Simulation summary

- Ta2Hf5 (space group C2/m): mBEEF ΔE_f 0.11 eV per atom
- cubic YMgAl₄ (space group F4̄3m): DFT-LDA (remark: doubtful: it includes the strain energy of another functional's geometry) ΔE_f -0.25 eV per atom
- orthorhombic Co₂S (space group Cmcm), pressurized to 8 GPa: r²SCAN+D3(BJ) length of lattice vector a 3.311 Å, unit-cell edge length b 12.84 Å, c-axis length 3.484 Å, ρ 6.725 g cm⁻³, mean distance to the closest neighbouring atom 2.128 Å, minimum first-shell distance around S 2.122 Å
- orthorhombic PbSn₂ZnTe₄ (space group Pmm2), pressurized to 1 GPa: PET-OMat-S (machine-learned potential) volume per atom 31.3 Å³/atom
- tetragonal MgIn₂SnN₄ (space group I4̄2m): r2SCAN meta-GGA ρ 6.017 g cm⁻³, mean distance to the closest neighbouring atom 2.103 Å, length of lattice vector a 4.921 Å, c-axis length 9.771 Å, average distance from the Sn site to its 4 nearest neighbors 2.080 Å
- AlB2-type HfB2 (space group P6/mmm): TPSS volume per atom 9.8 Å³/atom; vs lab value: volume 9.90 Å³/atom (diffraction)
- orthorhombic Cr₂ZrTi₂CO₄ (space group Imm2), keeping the Cr₂ZrTi₂CN₄ lattice: r2SCAN meta-GGA (remark: doubtful) magnetization M 0.62 μ_B/atom
- hexagonal NiWAs₂ (space group P6₃/mmc), keeping the NiWP₂ lattice: DFT (PBEsol) K_0 319 GPa
- MgTe (space group F-43m): WC calculated VBM–CBM gap 2.30 eV; vs lab value: band gap 3.67 eV (2 K)
- 2H-LiTaS₂, -1.5% [11̄00] uniaxial strain: r2SCAN meta-GGA volume per atom 15.5 Å³/atom
- tetragonal Mn₃P (space group I4̄), -1.6% [001] uniaxial strain: SevenNet-l3i5 (machine-learned potential) E(ε) − E(0) 1.018 meV per atom, uniaxial normal stress (compression negative) -1.784 GPa
- MgPb3S4 (space group C2/m), +1% biaxial strain in the (001) plane: HSE06 hybrid DFT length of lattice vector a 13.71 Å, unit-cell edge length b 4.118 Å, c-axis length 7.141 Å, ρ 6.492 g cm⁻³, mean distance to the closest neighbouring atom 2.734 Å, minimum first-shell distance around Mg 2.627 Å
- orthorhombic MgInCl₅ (space group Immm): r2SCAN meta-GGA volume per atom 27.0 Å³/atom
- monoclinic MnSn (space group C2/m): DFT (PBEsol) volume per atom 17.4 Å³/atom
- rhombohedral Zr₂IrCo (space group R3̄m), [110]–[001] shear strain: +2.25%: BEEF-vdW magnetization M 0.00 μ_B/atom
- tetragonal Mn₅Fe₂Co₃ (space group P4/mmm): DFT (PBEsol) ΔE_f 0.05 eV per atom
- monoclinic In₅P₂As₂Sb (space group C2): DFT (PBEsol) ΔE_f -0.16 eV per atom
- tetragonal Ba₃Bi₂S₇ (space group I4/mmm): r2SCAN meta-GGA volume per atom 29.3 Å³/atom
- monoclinic NbAu₆Ag (space group C2/m), uniaxially strained by -3.6% along [001], zero transverse strain: r2SCAN meta-GGA density of states N(E) averaged over approximately E_F ± 0.2 eV 0.419 states/eV per atom, E(ε) − E(0) 14.44 meV per atom, uniaxial normal stress (compression negative) -7.569 GPa
- tetragonal Rb₂TlScCl₆ (space group P4/mmm), keeping the Cs₂TlScCl₆ lattice: rev-vdW-DF2 density of states N(E) averaged over approximately E_F ± 0.2 eV 0.173 states/eV per atom
- orthorhombic YNi₂C₂ (space group Fddd): HSE06 hybrid DFT volume per atom 11.3 Å³/atom
- MgHgGe2P4 (space group I-4), +1.2% uniaxial strain along [001]: r2SCAN meta-GGA volume per atom 22.2 Å³/atom
- tetragonal TiPdAu (space group I4mm): SevenNet-l3i5 (machine-learned potential) (remark: without LO-TO splitting) maximum zone-center phonon frequency (no LO-TO splitting) 201 cm⁻¹
- monoclinic CsRbAg₆Te₄ (space group C2/m): r2SCAN meta-GGA harmonic mean of the directional hole effective masses 0.546 mₑ